Relaxed structures from a DFT study of Li on Bi's site in SrBi2Ta2O9 (Cmc21)

They can include metastable forms and reference structures, such as a clean host or a free molecule. Learned potentials proposed many of the starting structures, and made any amorphous part.

A periodic cell (Bi15LiO72Sr8Ta16, charge +4), relaxed in HSE06 with forces of up to 0.13 eV/Å left:
112
Lattice="0 0 -11.1166 0 11.1055 -5.5583 12.5713 -2.7764 0" pbc="T T T"
O 10.557 8.341 -15.505
O 6.154 8.869 -15.178
O 0.059 6.652 -14.107
Sr 12.535 6.932 -14.062
O 3.919 7.686 -14.122
Ta 10.487 4.145 -14.011
O 8.661 4.577 -14.046
Ta 2.031 6.965 -14.02
Bi 5.067 3.954 -13.368
Bi 7.654 6.705 -13.411
Bi 5.082 9.493 -13.367
O 10.47 2.666 -12.755
O 2.208 5.497 -12.753
O 10.341 8.199 -12.754
O 10.964 5.481 -12.688
O 1.628 8.266 -12.657
O 6.283 8.161 -12.352
O 6.589 2.906 -12.171
O 6.33 5.466 -12.199
O 3.924 9.414 -11.577
O 3.974 3.699 -11.37
O 0.052 4.333 -11.365
O 8.722 0.841 -11.334
Sr 0.015 1.327 -11.292
Ta 2.155 4.117 -11.259
O 8.676 6.154 -11.309
O 12.546 7.21 -11.313
Ta 2.012 9.717 -11.276
Ta 10.589 1.308 -11.249
Sr 0.045 6.854 -11.247
Ta 10.524 6.868 -11.249
Bi 7.733 -1.382 -10.956
Li 5.251 2.181 -10.777
Bi 7.334 4.463 -10.618
Bi 4.948 7.206 -10.596
O 1.939 0.016 -10
O 10.585 2.74 -9.989
O 2.108 5.571 -9.962
O 10.388 8.305 -9.973
O 10.947 -0.047 -9.895
O 1.773 2.766 -9.878
O 10.988 5.55 -9.918
O 1.737 8.339 -9.924
O 6.368 3.044 -9.485
O 6.185 5.754 -9.476
O 6.223 8.519 -9.521
O 4.609 0.106 -9.069
O 8.668 4.447 -8.996
O 8.606 -1.025 -8.748
Ta 10.397 -1.396 -8.476
O 0.01 1.146 -8.461
O 4.03 1.216 -8.514
Ta 1.931 1.339 -8.493
O 12.537 3.903 -8.541
Sr 0.031 4.145 -8.464
Ta 10.547 4.132 -8.535
Ta 2.107 6.94 -8.467
O 3.928 7.349 -8.536
Sr 0 9.712 -8.465
Bi 5.144 4.051 -7.871
Bi 7.546 6.87 -7.831
Bi 5.042 9.696 -7.809
Bi 7.591 1.276 -7.735
O 1.995 -0.126 -7.23
O 10.423 2.699 -7.232
O 2.091 5.478 -7.19
O 10.708 5.477 -7.152
O 10.507 8.262 -7.189
O 10.82 -0.078 -7.127
O 1.863 2.708 -7.134
O 1.642 8.256 -7.136
O 6.307 -0.167 -6.796
O 6.352 5.44 -6.788
O 6.357 2.69 -6.702
O 6.325 8.287 -6.74
O 8.622 1.075 -5.869
O 3.874 9.258 -5.865
O 12.551 1.573 -5.801
O 8.602 6.745 -5.785
O 12.536 7.095 -5.848
Sr 0.006 1.419 -5.688
Ta 10.529 1.382 -5.704
O 3.998 3.841 -5.735
Sr 12.558 4.131 -5.714
Ta 2.182 4.16 -5.684
Ta 10.491 6.902 -5.695
Ta 2.035 9.682 -5.714
Bi 7.556 -1.175 -4.976
Bi 5.056 1.603 -5.022
Bi 7.502 4.416 -5.032
Bi 4.952 7.315 -5.031
O 2.149 0.039 -4.436
O 10.801 -0.005 -4.367
O 1.727 2.804 -4.351
O 10.494 2.808 -4.404
O 10.852 5.531 -4.356
O 2.185 5.623 -4.401
O 1.649 8.332 -4.362
O 6.329 0.176 -3.907
O 6.281 2.974 -3.929
O 6.344 5.848 -3.894
O 0.006 1.132 -3.065
O 3.964 1.782 -2.977
Ta 10.507 -1.412 -2.924
O 8.635 -1.05 -2.919
Ta 2.105 1.393 -2.92
Sr 0.023 4.127 -2.928
Bi 7.649 1.248 -2.152
O 2.076 -0.088 -1.667
O 10.935 -0.079 -1.585
O 1.712 2.718 -1.567
O 6.372 -0.096 -1.033

A periodic cell (Bi15LiO72Sr8Ta16, charge +3, net moment 1 μB), relaxed in HSE06 with forces of up to 0.45 eV/Å left:
112
Lattice="0 0 -11.1166 0 11.1055 -5.5583 12.5713 -2.7764 0" pbc="T T T"
O 10.443 8.388 -15.486
O 1.78 8.371 -15.401
O 6.317 8.337 -15.102
O 8.675 4.58 -14.194
O 0.024 6.718 -14.051
O 3.98 7.136 -14.101
Ta 10.496 4.188 -14.002
Ta 2.119 6.96 -13.983
Sr 0.045 9.731 -13.992
Bi 7.607 6.842 -13.574
Bi 5.135 9.558 -13.551
O 10.465 2.723 -12.698
O 2.136 5.483 -12.698
O 10.401 8.288 -12.702
O 1.769 2.758 -12.612
O 10.863 5.526 -12.635
O 1.752 8.308 -12.616
O 6.394 5.4 -12.528
O 6.392 8.245 -12.335
O 5.698 2.709 -11.924
O 8.613 0.966 -11.254
O 4.065 3.973 -11.276
O 0.037 4.426 -11.27
O 8.639 6.477 -11.328
O 12.512 7.19 -11.299
Sr 0.024 1.361 -11.191
Ta 10.418 1.378 -11.211
O 4.652 2.768 -11.178
Ta 1.904 4.19 -11.214
Sr 12.562 4.215 -11.219
Ta 10.57 6.972 -11.213
O 3.97 9.392 -11.212
Ta 2.157 9.72 -11.212
Li 4.974 0.168 -10.854
Bi 7.738 4.65 -10.782
Bi 5.005 7.167 -10.671
Bi 7.606 -1.221 -10.614
O 2.146 0.077 -9.903
O 10.915 0.06 -9.864
O 10.518 2.84 -9.938
O 2.122 5.622 -9.95
O 10.888 5.606 -9.856
O 1.675 8.384 -9.86
O 10.403 8.405 -9.911
O 1.778 2.824 -9.844
O 6.337 5.686 -9.633
O 6.293 8.464 -9.562
O 6.242 -0.083 -9.462
O 8.666 4.578 -8.637
O 3.948 7.321 -8.633
O 12.543 -1.629 -8.516
O 8.674 -0.93 -8.537
O 0.029 6.73 -8.512
Ta 10.561 -1.367 -8.437
Ta 2.189 1.425 -8.409
Sr 12.564 1.417 -8.408
Ta 10.513 4.194 -8.443
Ta 2.088 6.977 -8.448
Sr 0.041 9.746 -8.411
O 3.966 1.789 -8.273
Bi 5.021 9.526 -7.954
Bi 7.583 1.082 -7.912
Bi 7.517 6.739 -7.879
Bi 4.905 3.915 -7.701
O 10.49 2.742 -7.162
O 2.123 5.511 -7.17
O 2.059 -0.049 -7.124
O 10.911 -0.018 -7.07
O 1.662 2.763 -7.069
O 10.894 5.533 -7.078
O 1.785 8.314 -7.06
O 10.482 8.292 -7.139
O 6.324 2.672 -6.77
O 6.226 8.181 -6.802
O 6.341 -0.172 -6.736
O 6.271 5.443 -6.729
O 8.645 1.02 -5.875
O 3.936 3.853 -5.799
O 8.651 6.516 -5.758
Sr 0.036 1.389 -5.659
Ta 10.477 1.384 -5.673
Ta 2.013 4.179 -5.661
O 0.018 4.437 -5.745
Ta 10.489 6.929 -5.651
O 4.001 9.505 -5.726
O 0.035 9.955 -5.706
Sr 0.022 6.972 -5.64
Ta 2.106 9.747 -5.639
Bi 7.547 -1.299 -5.222
Bi 7.609 4.315 -5.197
Bi 5.015 7.166 -5.224
Bi 5.079 1.529 -5.067
O 2.014 0.056 -4.354
O 10.493 2.821 -4.372
O 2.08 5.601 -4.366
O 10.874 0.051 -4.309
O 1.708 2.828 -4.29
O 10.918 5.596 -4.299
O 6.28 5.658 -4.058
O 6.375 0.102 -4.009
O 6.243 2.987 -3.937
O 3.951 1.677 -3.076
O 12.541 -1.579 -2.937
Ta 10.554 -1.364 -2.861
O 8.671 -0.858 -2.883
Ta 2.137 1.414 -2.887
Sr 12.557 1.424 -2.908
Bi 5.054 4.4 -2.76
Bi 7.617 0.938 -2.372
O 2.078 -0.027 -1.583
O 10.912 0.008 -1.491
O 6.297 -0.2 -1.206

A periodic cell (Bi15LiO72Sr8Ta16, charge +2, net moment 2 μB), relaxed in HSE06 with forces of up to 0.15 eV/Å left:
112
Lattice="0 0 -11.1166 0 11.1055 -5.5583 12.5713 -2.7764 0" pbc="T T T"
O 10.459 8.425 -15.513
O 1.902 8.359 -15.401
O 6.305 8.31 -15.084
O 12.561 4.022 -14.185
O 8.629 4.527 -14.143
Ta 10.47 4.202 -14.012
Ta 2.022 6.96 -13.985
Sr 0.033 9.747 -14.016
O 3.938 6.742 -13.839
Bi 4.74 4.713 -13.614
Bi 7.56 6.875 -13.643
Bi 5.174 9.632 -13.558
O 10.514 2.718 -12.739
O 1.747 5.54 -12.702
O 10.446 8.27 -12.733
O 1.779 2.783 -12.644
O 10.86 5.509 -12.637
O 1.746 8.328 -12.641
O 6.325 5.53 -12.466
O 6.41 8.301 -12.35
O 3.893 4.446 -11.556
O 5.894 2.477 -11.516
O 8.66 0.915 -11.321
O 8.65 6.521 -11.289
O 12.523 7.191 -11.307
Sr 0.055 1.409 -11.188
Ta 10.508 1.394 -11.212
O 12.547 1.566 -11.217
Ta 2.078 4.212 -11.232
Sr 0.001 6.933 -11.207
Ta 10.583 6.973 -11.221
O 3.967 9.429 -11.225
Ta 2.161 9.734 -11.219
Li 4.968 0 -10.866
O 4.952 2.112 -10.887
Bi 7.794 4.691 -10.754
Bi 5.035 7.098 -10.687
Bi 7.677 -1.187 -10.595
O 10.47 2.872 -9.964
O 2.183 0.072 -9.891
O 1.871 2.825 -9.863
O 1.973 5.627 -9.901
O 10.896 5.617 -9.86
O 1.676 8.378 -9.869
O 10.428 8.42 -9.947
O 10.868 0.057 -9.844
O 6.325 5.649 -9.624
O 6.324 8.421 -9.57
O 6.248 -0.101 -9.471
O 8.657 4.607 -8.67
O 12.561 -1.609 -8.551
O 3.944 7.255 -8.635
O 8.669 -0.976 -8.54
O 12.545 3.986 -8.487
Sr 0.029 4.204 -8.474
Ta 2.094 6.993 -8.462
Ta 10.567 -1.357 -8.438
Ta 2.202 1.438 -8.419
Ta 10.525 4.206 -8.44
Sr 0.042 9.755 -8.416
O 3.976 1.787 -8.211
Bi 5.063 9.572 -8.002
Bi 7.623 1.155 -7.863
Bi 7.545 6.748 -7.876
Bi 4.911 3.922 -7.741
O 10.464 2.736 -7.192
O 2.075 5.548 -7.151
O 10.564 8.284 -7.176
O 2.037 -0.03 -7.123
O 10.916 -0.023 -7.071
O 1.646 2.783 -7.09
O 10.856 5.545 -7.069
O 1.767 8.337 -7.074
O 6.374 2.725 -6.856
O 6.354 -0.138 -6.751
O 6.237 8.198 -6.81
O 6.205 5.526 -6.712
O 8.646 1.042 -5.895
O 3.928 3.892 -5.852
O 12.568 1.67 -5.751
O 8.627 6.681 -5.805
O 3.995 9.569 -5.823
Sr 0.05 1.394 -5.67
Ta 10.501 1.399 -5.681
Ta 2.02 4.192 -5.682
Sr 0.014 7.001 -5.665
Ta 10.464 6.96 -5.656
Ta 2.116 9.762 -5.658
O 0.05 9.931 -5.646
Bi 5.111 7.08 -5.327
Bi 7.543 -1.35 -5.237
Bi 7.536 4.213 -5.059
Bi 5.078 1.525 -4.997
O 10.456 2.843 -4.4
O 2.051 5.577 -4.354
O 2.004 0.043 -4.349
O 10.856 0.068 -4.318
O 1.744 2.82 -4.314
O 10.826 5.622 -4.303
O 6.358 0.028 -4.003
O 6.31 2.87 -3.974
O 6.291 5.68 -4.035
O 3.965 1.564 -3.057
O 12.556 -1.559 -2.996
Ta 10.574 -1.36 -2.876
O 8.674 -0.922 -2.906
Ta 2.129 1.425 -2.892
Sr 12.561 1.43 -2.88
Bi 7.693 0.908 -2.398
O 2.006 0.002 -1.572
O 10.911 -0.017 -1.518
O 6.316 -0.18 -1.243

A periodic cell (Bi15LiO72Sr8Ta16, charge +1, net moment 1 μB), relaxed in HSE06 with forces of up to 0.29 eV/Å left:
112
Lattice="0 0 -11.1166 0 11.1055 -5.5583 12.5713 -2.7764 0" pbc="T T T"
O 10.434 8.427 -15.516
O 1.721 8.377 -15.414
O 6.281 8.341 -15.077
O 8.642 4.571 -14.165
O 12.517 3.969 -14.14
Ta 10.488 4.19 -14.004
Ta 2.075 6.98 -13.998
O 3.923 7.163 -14.04
Sr 0.016 9.751 -14
Bi 7.541 6.811 -13.59
Bi 4.933 4.245 -13.54
Bi 5.1 9.565 -13.545
O 10.444 2.702 -12.744
O 1.886 5.548 -12.719
O 10.451 8.252 -12.739
O 1.703 2.766 -12.641
O 10.852 5.503 -12.619
O 1.68 8.33 -12.637
O 6.37 5.407 -12.425
O 5.917 2.532 -12.313
O 6.321 8.218 -12.334
O 3.9 4.191 -11.518
O 8.666 0.892 -11.334
O 12.531 1.617 -11.26
O 8.637 6.536 -11.293
O 12.519 7.197 -11.28
O 3.933 9.367 -11.269
Sr 0.032 1.406 -11.182
Ta 10.499 1.394 -11.209
Ta 2.092 4.194 -11.236
Sr 0.004 6.938 -11.213
Ta 10.553 6.969 -11.214
Ta 2.129 9.727 -11.229
O 6.041 2.645 -11.03
Li 5.373 0.774 -10.798
Bi 7.758 4.668 -10.743
Bi 5.012 7.121 -10.671
Bi 7.606 -1.248 -10.614
O 10.433 2.868 -9.962
O 10.416 8.428 -9.955
O 2.118 0.061 -9.904
O 1.786 2.824 -9.861
O 2.018 5.629 -9.924
O 10.866 5.611 -9.85
O 1.661 8.383 -9.864
O 10.873 0.062 -9.835
O 6.332 5.677 -9.598
O 6.258 8.444 -9.542
O 6.297 -0.073 -9.435
O 8.642 4.597 -8.582
O 3.917 7.304 -8.593
O 12.548 -1.616 -8.539
O 8.667 -0.972 -8.483
O 12.54 3.956 -8.514
Sr 0.021 4.194 -8.46
Ta 2.068 6.985 -8.454
Ta 10.552 -1.364 -8.431
Ta 2.184 1.433 -8.44
Ta 10.497 4.192 -8.429
Sr 0.012 9.74 -8.417
O 3.969 1.773 -8.344
Bi 7.598 1.06 -7.884
Bi 5.012 9.515 -7.865
Bi 7.519 6.72 -7.837
Bi 4.927 3.903 -7.74
O 10.458 2.71 -7.19
O 2.071 5.531 -7.164
O 10.484 8.268 -7.189
O 2.046 -0.031 -7.129
O 10.918 -0.033 -7.061
O 1.658 2.769 -7.089
O 10.866 5.522 -7.061
O 1.7 8.323 -7.08
O 6.306 2.641 -6.801
O 6.33 -0.188 -6.725
O 6.232 5.437 -6.707
O 6.217 8.156 -6.746
O 3.908 3.858 -5.86
O 8.649 0.983 -5.847
O 0 4.447 -5.753
O 8.632 6.59 -5.774
O 3.934 9.385 -5.776
Sr 0.036 1.388 -5.671
Ta 10.479 1.385 -5.671
Ta 2.007 4.188 -5.673
Ta 10.475 6.953 -5.655
Ta 2.092 9.744 -5.654
O 0.003 9.978 -5.72
Sr 12.563 4.201 -5.646
Bi 7.51 -1.323 -5.179
Bi 5.024 7.066 -5.176
Bi 7.548 4.279 -5.081
Bi 5.083 1.524 -5.037
O 2.053 0.061 -4.36
O 10.434 2.847 -4.41
O 2.072 5.608 -4.371
O 10.885 0.068 -4.299
O 1.691 2.833 -4.309
O 10.859 5.631 -4.295
O 6.35 0.081 -3.982
O 6.245 2.939 -3.951
O 6.299 5.677 -3.999
O 3.924 1.75 -3.053
O 12.553 -1.609 -2.979
Ta 10.552 -1.365 -2.873
O 8.663 -0.924 -2.918
Ta 2.104 1.423 -2.888
Sr 12.564 1.441 -2.86
Bi 7.675 0.926 -2.346
O 2.078 -0.019 -1.586
O 10.912 -0.036 -1.512
O 6.339 -0.224 -1.167

A periodic cell (Bi15LiO72Sr8Ta16), relaxed in HSE06:
112
Lattice="0 0 -11.1166 0 11.1055 -5.5583 12.5713 -2.7764 0" pbc="T T T"
O 10.459 8.4 -15.552
O 1.667 8.366 -15.421
O 6.33 8.463 -15.121
O 0 6.702 -14.092
O 3.912 7.338 -14.119
Ta 10.485 4.197 -13.992
O 8.647 4.539 -14.043
Ta 2.068 6.95 -14.013
Sr 0.01 9.755 -13.997
Bi 5.015 3.968 -13.373
Bi 7.547 6.725 -13.425
Bi 4.965 9.499 -13.38
O 10.511 2.71 -12.754
O 10.439 8.253 -12.76
O 2.09 5.495 -12.72
O 1.69 2.74 -12.63
O 10.897 5.52 -12.629
O 1.677 8.285 -12.646
O 6.328 2.735 -12.276
O 6.269 5.469 -12.262
O 6.218 8.161 -12.326
O 8.675 1.029 -11.433
O 3.909 9.363 -11.423
O 3.938 3.83 -11.335
O -0.001 4.411 -11.291
O 8.645 6.61 -11.325
O 0.01 9.978 -11.318
Sr 0.006 1.388 -11.192
Ta 10.505 1.386 -11.231
Ta 2.118 4.15 -11.219
Sr 0.01 6.928 -11.222
Ta 10.471 6.939 -11.228
Ta 2.05 9.723 -11.24
O 6.158 0.015 -10.903
Bi 7.729 -1.481 -10.712
Li 5.414 1.908 -10.71
Bi 5.072 7.018 -10.739
Bi 7.527 4.232 -10.63
O 10.441 2.861 -9.971
O 10.511 8.407 -9.973
O 2.076 0.046 -9.929
O 10.863 0.062 -9.865
O 2.112 5.606 -9.929
O 10.895 5.605 -9.863
O 1.697 8.37 -9.87
O 1.709 2.807 -9.847
O 6.239 8.402 -9.566
O 6.272 5.624 -9.539
O 6.408 2.882 -9.412
O 8.607 -1.049 -8.743
O 12.568 3.904 -8.553
O 12.493 -1.609 -8.536
Ta 10.501 -1.379 -8.454
Ta 2.184 1.417 -8.464
Ta 10.499 4.183 -8.457
O 8.667 4.584 -8.526
O 3.9 7.366 -8.484
O 3.965 1.747 -8.429
Sr 0.002 4.152 -8.439
Ta 2.055 6.951 -8.437
Sr 12.569 6.965 -8.446
Bi 5.104 3.87 -8.019
Bi 7.544 6.697 -7.908
Bi 4.899 9.368 -7.915
Bi 7.615 1.287 -7.715
O 2.052 -0.053 -7.181
O 10.463 2.707 -7.202
O 2.075 5.494 -7.152
O 10.5 8.248 -7.203
O 10.777 -0.05 -7.08
O 1.674 2.74 -7.087
O 10.907 5.499 -7.075
O 1.625 8.287 -7.092
O 6.3 -0.132 -6.875
O 6.313 5.4 -6.763
O 6.256 8.189 -6.777
O 6.335 2.679 -6.678
O 8.62 1.116 -5.802
O 12.515 1.62 -5.773
O 8.65 6.615 -5.808
O 3.861 9.226 -5.847
Sr 12.564 -1.385 -5.682
Ta 10.521 1.41 -5.653
O 3.916 3.748 -5.693
Ta 2.12 4.13 -5.674
Ta 10.498 6.924 -5.68
O 12.568 7.195 -5.748
Ta 2.062 9.713 -5.666
Sr 0.007 6.926 -5.643
Bi 7.493 4.334 -5.12
Bi 5.05 7.111 -5.109
Bi 7.506 -1.223 -4.991
Bi 5.004 1.585 -5.039
O 2.115 0.057 -4.39
O 10.465 2.864 -4.399
O 2.064 5.598 -4.386
O 10.842 0.056 -4.3
O 1.639 2.815 -4.309
O 10.872 5.603 -4.297
O 6.308 5.684 -3.963
O 6.277 0.115 -3.922
O 6.273 2.9 -3.949
O 8.644 -1.086 -3.012
O 0.009 1.15 -2.989
O 3.897 1.806 -3.038
Ta 10.492 -1.378 -2.888
Ta 2.062 1.407 -2.887
Sr 0.008 4.185 -2.863
Bi 7.544 1.356 -2.265
O 2.085 -0.063 -1.618
O 10.901 -0.06 -1.525
O 6.207 -0.056 -1.221

A periodic cell (Bi15LiO72Sr8Ta16, charge -2), relaxed in HSE06 with forces of up to 0.12 eV/Å left:
112
Lattice="0 0 -11.1166 0 11.1055 -5.5583 12.5713 -2.7764 0" pbc="T T T"
O 10.476 8.394 -15.529
O 1.655 8.367 -15.426
O 6.237 8.454 -15.15
O 3.897 7.288 -14.158
O 12.543 3.924 -14.106
O 8.643 4.551 -14.132
Ta 10.477 4.181 -14.02
Ta 2.071 6.954 -14.026
Sr 0.001 9.752 -13.996
Bi 5.086 9.6 -13.569
Bi 7.528 6.742 -13.477
Bi 5.019 3.925 -13.385
O 10.459 2.704 -12.744
O 2.013 5.512 -12.725
O 10.498 8.25 -12.748
O 1.698 2.745 -12.631
O 10.881 5.497 -12.635
O 1.677 8.288 -12.647
O 6.25 8.212 -12.39
O 6.296 2.655 -12.317
O 6.298 5.431 -12.343
O 3.924 3.961 -11.374
O 8.652 6.605 -11.37
O 8.624 1.024 -11.309
O 12.537 1.611 -11.296
O 12.56 7.174 -11.314
O 3.904 9.35 -11.328
Sr 0.004 1.394 -11.202
Ta 10.472 1.385 -11.23
Ta 2.103 4.162 -11.232
Sr 0 6.919 -11.223
Ta 10.486 6.927 -11.234
Ta 2.082 9.705 -11.24
Bi 7.527 -1.182 -10.69
Li 5.779 1.532 -10.707
Bi 7.505 4.291 -10.686
Bi 5.04 7.166 -10.731
O 10.45 2.851 -9.959
O 10.502 8.394 -9.963
O 2.102 0.04 -9.92
O 10.86 0.051 -9.855
O 1.74 2.813 -9.853
O 2.041 5.608 -9.937
O 10.885 5.594 -9.86
O 1.657 8.359 -9.867
O 6.29 5.688 -9.598
O 6.251 8.484 -9.576
O 6.306 0.077 -9.519
O 6.417 2.898 -9.45
O 12.554 -1.614 -8.551
O 8.655 -1.055 -8.565
O 3.899 7.315 -8.591
Ta 10.494 -1.38 -8.451
Ta 2.14 1.409 -8.451
O 12.549 3.906 -8.524
O 8.664 4.593 -8.546
Ta 2.077 6.96 -8.451
Sr 12.57 1.388 -8.44
Ta 10.488 4.178 -8.447
Sr 12.569 6.962 -8.444
O 3.921 1.776 -8.314
Bi 5.052 3.849 -8.057
Bi 7.477 1.216 -8.027
Bi 7.521 6.711 -7.933
Bi 5.055 9.556 -7.911
O 2.045 -0.061 -7.157
O 10.44 2.701 -7.183
O 2.084 5.498 -7.164
O 10.466 8.251 -7.197
O 10.868 -0.051 -7.07
O 1.63 2.742 -7.079
O 10.907 5.501 -7.073
O 1.662 8.29 -7.086
O 6.288 -0.115 -6.798
O 6.269 2.626 -6.775
O 6.301 5.382 -6.814
O 6.239 8.17 -6.796
O 12.548 1.643 -5.755
O 3.89 3.747 -5.758
O 8.657 6.556 -5.814
O 12.569 7.206 -5.761
O 3.897 9.292 -5.791
Sr 12.568 -1.41 -5.672
O 8.649 0.977 -5.711
Ta 10.468 1.375 -5.672
Ta 2.076 4.139 -5.684
Sr 12.568 4.144 -5.659
Ta 10.486 6.936 -5.683
Ta 2.086 9.719 -5.671
Bi 5.018 1.596 -5.18
Bi 7.505 4.334 -5.172
Bi 5.022 7.101 -5.166
Bi 7.542 -1.147 -5.148
O 2.062 0.048 -4.374
O 10.46 2.845 -4.401
O 2.061 5.598 -4.387
O 10.908 0.041 -4.294
O 1.651 2.807 -4.3
O 10.882 5.605 -4.303
O 6.285 0.139 -3.999
O 6.272 2.885 -4.027
O 6.315 5.695 -4.039
O 8.655 -1.031 -3.052
O 3.905 1.765 -3.029
O 12.569 -1.629 -2.94
Ta 10.483 -1.373 -2.9
Ta 2.08 1.403 -2.894
Sr 12.566 1.407 -2.877
Bi 7.486 1.243 -2.35
O 2.099 -0.057 -1.603
O 10.853 -0.053 -1.512
O 6.325 -0.151 -1.231

A periodic cell (Bi15LiO72Sr8Ta16, charge -1, net moment 1 μB), relaxed in HSE06 with forces of up to 0.13 eV/Å left:
112
Lattice="0 0 -11.1166 0 11.1055 -5.5583 12.5713 -2.7764 0" pbc="T T T"
O 10.398 8.417 -15.524
O 1.662 8.373 -15.436
O 6.238 8.444 -15.136
O 12.533 3.914 -14.141
O 8.639 4.557 -14.119
O 3.897 7.3 -14.129
Ta 10.48 4.186 -14.027
Ta 2.063 6.953 -14.036
Sr 0.002 9.757 -14.01
Bi 7.542 6.722 -13.466
Bi 5.01 9.506 -13.52
Bi 5.03 3.918 -13.346
O 10.462 2.713 -12.757
O 10.464 8.278 -12.757
O 2.008 5.519 -12.733
O 10.879 5.51 -12.653
O 1.655 8.296 -12.666
O 1.704 2.759 -12.645
O 6.238 8.172 -12.36
O 6.308 2.651 -12.271
O 6.311 5.418 -12.329
O 3.928 3.973 -11.358
O 8.653 6.59 -11.367
O 3.888 9.33 -11.372
O 8.631 1.022 -11.328
O 12.539 1.624 -11.302
O 12.552 7.193 -11.329
Ta 2.071 9.714 -11.254
Sr 0.004 1.41 -11.221
Ta 10.48 1.396 -11.237
Ta 2.103 4.173 -11.237
Sr 0.002 6.93 -11.234
Ta 10.487 6.944 -11.247
Bi 7.517 -1.205 -10.689
Li 5.805 1.527 -10.682
Bi 7.567 4.28 -10.674
Bi 5.036 7.084 -10.711
O 10.439 2.868 -9.976
O 10.487 8.399 -9.968
O 2.103 0.052 -9.923
O 10.873 0.061 -9.877
O 1.732 2.819 -9.863
O 2.047 5.617 -9.942
O 10.894 5.61 -9.88
O 1.665 8.374 -9.878
O 6.294 5.626 -9.593
O 6.241 8.437 -9.577
O 6.311 0.076 -9.494
O 6.539 2.834 -9.376
O 12.53 -1.616 -8.574
O 12.559 3.937 -8.56
O 8.683 4.627 -8.551
O 3.903 7.319 -8.572
Ta 10.524 -1.354 -8.457
O 8.671 -0.868 -8.508
Ta 2.15 1.423 -8.462
Sr 0.014 4.194 -8.465
Ta 10.512 4.207 -8.462
Ta 2.072 6.978 -8.459
Sr 12.569 6.986 -8.455
O 3.932 1.777 -8.343
Bi 5.101 3.822 -8.026
Bi 7.435 1.091 -7.932
Bi 7.542 6.683 -7.908
Bi 5.026 9.525 -7.857
O 2.034 -0.041 -7.168
O 10.508 2.735 -7.206
O 2.049 5.515 -7.168
O 10.485 8.27 -7.194
O 10.93 -0.033 -7.087
O 1.626 2.757 -7.094
O 10.916 5.53 -7.087
O 1.651 8.31 -7.097
O 6.233 -0.181 -6.751
O 6.311 5.361 -6.791
O 6.251 8.164 -6.762
O 6.291 2.568 -6.743
O 8.642 1.04 -5.99
O 3.905 3.773 -5.802
O 8.657 6.552 -5.834
O 3.889 9.307 -5.811
Sr 0.003 1.381 -5.669
Ta 10.506 1.401 -5.71
O 12.526 1.653 -5.729
Ta 2.103 4.149 -5.702
Sr 12.57 4.163 -5.672
Ta 10.482 6.95 -5.68
O 12.555 7.224 -5.727
Ta 2.075 9.732 -5.671
Bi 5.043 7.065 -5.154
Bi 7.494 -1.255 -5.101
Bi 5.021 1.545 -5.104
Bi 7.519 4.305 -5.126
O 2.071 0.052 -4.384
O 10.397 2.849 -4.424
O 2.08 5.605 -4.398
O 10.807 0.059 -4.325
O 1.678 2.82 -4.318
O 10.868 5.613 -4.312
O 6.294 0.114 -3.987
O 6.276 2.869 -3.996
O 6.317 5.681 -4.023
O 12.559 -1.589 -2.987
O 8.625 -1.072 -3.02
O 3.911 1.741 -3.018
Ta 10.463 -1.368 -2.904
Ta 2.075 1.411 -2.902
Sr 12.562 1.399 -2.895
Bi 7.499 1.224 -2.287
O 2.054 -0.043 -1.609
O 10.852 -0.036 -1.537
O 6.319 -0.169 -1.181
